formula	space group	system	method	remark	result	expt.
Cu<sub>2</sub>IrHg	P4/mmm, tetragonal	lattice parameters set to Cu<sub>2</sub>IrZn values	HSE06	-	lowest Γ-point phonon frequency excluding acoustic modes (imaginary reported as negative) 106.7 cm-1	-
LaAuSi	Pmmm	-	PET-MAD-S 1.6 (machine-learned potential)	-	volume per atom 23.2 Å³ per atom	-
Fr<sub>2</sub>Tl<sub>2</sub>I<sub>3</sub>Br	Pm, monoclinic	under uniaxial strain of +1% in the [001] direction	PBEsol	-	calculated minimum direct energy gap 2.826 eV	-
ZrAl<sub>2</sub>	P6/mmm, hexagonal	-	rMS-RPBEl	-	volume per atom 18.2 Å³ per atom	-
CaPbSe2	P4/mmm	-	r2SCAN	doubtful	static ε<sub>r</sub> 46.2	-
In<sub>2</sub>BiSe	R-3m, rhombohedral	-	OFR2	-	volume per atom 27.1 Å³ per atom	-
BaMg2SeS2	Immm	-1.5% uniaxial strain along [001]	PET-OMat-S+D3(BJ) (machine-learned potential)	-	volume per atom 23.5 Å³ per atom	-
NbTiC	P4/nmm, tetragonal	-	mBEEF	-	volume per atom 13.4 Å³ per atom	-
ZrTaW<sub>2</sub>Ge<sub>2</sub>	P4mm, tetragonal	lattice parameters set to ZrTaV<sub>2</sub>Ge<sub>2</sub> values	r2SCAN	-	mean nearest-neighbour distance 2.619 angstrom; W-site bond length averaged over the 8 nearest neighbours 2.629 angstrom	-
YAgTe2	P-3m1	-	PBEsol	without LO-TO splitting	ω<sub>max</sub>(Γ) 178 cm-1	-
Mg<sub>5</sub>PdIn	P4/mmm, tetragonal	-	PET-OMat-S (machine-learned potential)	-	Hill shear modulus 22.14 GPa; Young's modulus (Voigt–Reuss–Hill average) 57.75 GPa; second-order elastic constant C<sub>11</sub> 80.06 GPa; second-order elastic constant C<sub>12</sub> 27.91 GPa; second-order elastic constant C<sub>13</sub> 40.92 GPa; second-order elastic constant C<sub>33</sub> 62.27 GPa	-
ScInGa2N4	P3m1	-	PBEsol	-	volume per atom 13.1 Å³ per atom	-
ordered Mg<sub>0.5</sub>Hg<sub>0.5</sub>Se	P-4m2, tetragonal	-	HSE06	-	ω<sub>max</sub>(Γ) of the simulation cell 275.2 cm-1	-
Ca<sub>4</sub>Sn<sub>2</sub>Se<sub>7</sub>S	Pm, monoclinic	-	r2SCAN	-	ω<sub>max</sub>(Γ) of the simulation cell 288.7 cm-1; mixing enthalpy with respect to Pbam Ca<sub>2</sub>SnS<sub>4</sub> and Pbam Ca<sub>2</sub>SnSe<sub>4</sub> -5.001 meV/atom	-
LiRh2Ga	Fm-3m	on the lattice of LiRh2Al	PBEsol+DMFT	-	largest local d moment surviving at long times in the paramagnet 0.076 Bohr magnetons; maximum equal-time d-shell moment 1.141 Bohr magnetons; ratio of the quasiparticle effective mass to the band mass 1.142	-
CuPtAgAl	F-43m, cubic	-	BLYP	-	volume per atom 15.8 Å³ per atom	-
wurtzite ZnTe	P6<sub>3</sub>mc, hexagonal	-	mBJ	-	calculated VBM–CBM gap 2.48 eV	ZnTe (P63mc): band gap = 2.3 eV (nanostructure, micro-photoluminescence of single nanowires at room temperature)
Zr<sub>3</sub>HfCN<sub>3</sub>	P4mm, tetragonal	-	PBEsol	-	volume per atom 11.9 Å³ per atom	-
MnGa<sub>2</sub>Al<sub>6</sub>	P-62m, hexagonal	-	PBEsol	-	volume per atom 15.5 Å³ per atom	-
FrNa<sub>2</sub>AsS<sub>4</sub>	I-42m, tetragonal	-	PBEsol	-	Debye temperature from elastic constants 175.2 K	-
YNiB<sub>2</sub>	Amm2, orthorhombic	-	r2SCAN	-	volume per atom 13.6 Å³ per atom	-
HfMn<sub>2</sub>Cu<sub>2</sub>Zn	Imm2, orthorhombic	-	PBEsol+SOC	doubtful: it includes the strain energy of another functional's geometry	mixing enthalpy with respect to F-43m HfCu<sub>4</sub>Zn and F-43m HfMn<sub>4</sub>Zn 127.5 meV/atom	-
CaMgVI<sub>6</sub>	P312, trigonal	-	PBEsol+DMFT	-	largest local d moment surviving at long times in the paramagnet 3.015 Bohr magnetons; maximum equal-time d-shell moment 3.099 Bohr magnetons	-
Ru<sub>2</sub>AgCu<sub>5</sub>	P4/mmm, tetragonal	-	PET-OMat-S (machine-learned potential)	-	volume per atom 13.2 Å³ per atom	-
HfSe<sub>2</sub>	P2<sub>1</sub>/c, monoclinic	-	PBEsol	doubtful	static ε<sub>r</sub> 26.4	HfSe2 (CdI2 type, P-3m1): static permittivity = 38.2 (in the basal plane, 298 K, infrared reflectance)
SrPdP	I4<sub>1</sub>md, tetragonal	under uniaxial strain of -1.5% in the [100] direction	MACE-MPA-0 (machine-learned potential)	-	E<sub>strained</sub> − E<sub>unstrained</sub> 1.243 meV/atom; σ<sub>uniaxial</sub> (tensile > 0) -1.188 GPa	-
K<sub>2</sub>Ag<sub>2</sub>ZrS<sub>4</sub>	C222, orthorhombic	-	SCAN+rVV10	doubtful	directionally averaged hole effective mass (harmonic mean) 0.845 m0	-
SrAuNiZn	R3m, rhombohedral	-	PBEsol	-	lowest Γ-point phonon frequency excluding acoustic modes (imaginary reported as negative) 41.26 cm-1	-
Ti<sub>4</sub>S<sub>2</sub>Se<sub>5</sub>Te	P3m1, trigonal	-	r2SCAN	-	calculated VBM–CBM gap 0.00 eV	-
half-Heusler VNiSb	-	pressurized to 2.5 GPa	r2SCAN	doubtful	lowest Γ-point phonon frequency excluding acoustic modes (imaginary reported as negative) -147.3 cm-1	-
hcp Hf	P6<sub>3</sub>/mmc, hexagonal	-	HSE06	-	calculated VBM–CBM gap 0.00 eV	band gap = 0 eV (a metal, no gap)
ordered Si<sub>0.5</sub>Ge<sub>0.5</sub>	Imm2, orthorhombic	pressurized to 1 GPa	PBEsol	-	volume per atom 22.2 Å³ per atom	-